Formula & Symmetry & Case & Method & Remark & Result & expt. \\
\hline
Re$_2$N & P6$_3$/mmc & - & DFT-r2SCAN & - & theoretical electronic band gap 0.00 eV & - \\
Cu$_2$MgIn$_2$S$_5$ & C222$_1$ & - & DFT-HSE06 & - & theoretical electronic band gap 1.66 eV & - \\
InCl$_2$ & Pnna & - & r²SCANh & - & ε$_s$ 13.6 & - \\
Ti$_5$C$_4$N & R$\bar{3}$m & - & DFT-r2SCAN & - & ΔE$_f$ -1.19 eV/atom & - \\
AgMg2InSe4 & I-42m & - & r²SCAN+rVV10 & - & shear modulus G 15 GPa; Young's modulus 40 GPa & - \\
NiTaO4 & I41md & - & DFT-r2SCAN & - & ΔE$_f$ -2.19 eV/atom & - \\
La$_5$Sn$_2$Bi$_2$ & Cmce & - & DFT-r2SCAN & - & net magnetization 0.10 Bohr magnetons per atom & - \\
NaNb$_3$O$_6$ & Immm & - & DFT-HSE06 & - & theoretical electronic band gap 0.16 eV & - \\
KNaMnO$_2$ & C2/m & temperature: 300 & r²SCAN+U & without scattering by spins & maximum directional κ$_L$ at 300 K from the r2SCAN+U phonon Boltzmann transport equation 5.41 W/(m K); directionally averaged isotopically pure lattice thermal conductivity κ$_{lat}$ at 300 K from the Boltzmann transport equation with r²SCAN+U 3.67 W/(m K); a-axis lattice thermal conductivity κ$_{lat}$ at 300 K (r2SCAN+U, phonon BTE) 5.08 W/(m K); κ$_{lat}$,b (300 K, BTE, r²SCAN+U) 2.14 W/(m K); r²SCAN+U Boltzmann transport lattice thermal conductivity κ$_{lat}$ along [001] at 300 K 4.00 W/(m K) & - \\
InSbSe & Pm & - & DFT-r2SCAN & - & ΔE$_f$ -0.45 eV/atom & - \\
Hf$_2$SnN MAX phase & P6$_3$/mmc & - & DFT-r2SCAN & - & ρ 12.24 g/cm³; ΔE vs. competing phases 65 meV atom⁻¹; cohesion energy 6.28 eV/atom; total DOS at the Fermi energy 0.37 per eV per atom & - \\
MnSO4 & Cmcm & - & Boltzmann equation in r²SCAN+U & - & relative contribution of phonon coherences to the lattice thermal conductivity at 300 K (BTE, r2SCAN+U) 8.00 %; mean phonon Γ/ω (r2SCAN+U, 300 K) 2.8 % & - \\
ErVO$_4$ & I4$_1$/amd & - & DFT-HSE06 & 4f levels left out & theoretical electronic band gap 4.58 eV & - \\
Pt3Te2 & R32 & (10-11) surface & DFT-r2SCAN & - & specific surface energy 0.61 J/m² & - \\
Mg$_3$IrO$_6$ & R$\bar{3}$ & - & DFT-r2SCAN & - & shear modulus G 70 GPa; Young's modulus 180 GPa & - \\
Co$_3$O$_2$(BO$_3$) & Pbam & - & DFT-HSE06 & - & atomic volume 9.1 A^3/atom & volume 9.17 Å³/atom (diffraction) \\
CaNb$_4$O$_6$ & P4/mmm & - & DFT-HSE06 & - & theoretical electronic band gap 0.00 eV & - \\
KNa2 & P63/mmc & - & DFT-r2SCAN & - & ΔE$_f$ 0.00 eV/atom & formation enthalpy -3.01 kJ/mol (C14) \\
MgHg3Te4 & P-43m & - & QSGW with the vertex & - & QP energy gap at the vertex-corrected QSGW level 0.98 eV; minimum vertical gap E$_g$,dir at the vertex-corrected QSGW level 0.98 eV & - \\
LiCu2AsS4 & I-42m & - & DFT-HSE06 & - & theoretical E$_g$ (direct) 2.02 eV; ρ 3.66 g/cm³; ΔE vs. competing phases -6 meV atom⁻¹ & - \\
NbNi$_4$Ag & F$\bar{4}$3m & - & DFT-r2SCAN & - & ΔE$_f$ -0.12 eV/atom & - \\
orthorhombic CaMoO$_3$ & - & - & HSE06, on the structure from r²SCAN+U, of the electrons alone, at long wavelengths & - & birefringence δ 0.146; refractive index 2.573 & - \\
K$_4$GeSe$_4$ & Pnma & - & r²SCAN+rVV10 & - & ΔE$_f$ -1.11 eV/atom & - \\
Cu$_2$ZnSiSe$_3$S & Cm & temperature: 600 & DFT-r2SCAN & - & maximum directional lattice thermal conductivity at 600 K from the Boltzmann transport equation with r2SCAN 2.61 W/(m K); isotropic average of the lattice thermal conductivity tensor at 600 K without isotopic disorder (phonon Boltzmann equation, r2SCAN meta-GGA) 2.53 W/(m K); four-phonon contribution to the total scattering rate of heat-carrying phonons at 600 K (BTE, r2SCAN) 18.8 %; Λ at κ$_{cum}$/κ$_L$ = 0.5 (r2SCAN phonon BTE, 600 K) 81.0 nm; r2SCAN phonon thermal conductivity in the a direction at 600 K from Boltzmann transport theory 2.59 W/(m K); κ$_{ph}$(600 K) parallel to b from the Peierls–Boltzmann equation at the r²SCAN level 2.44 W/(m K) & - \\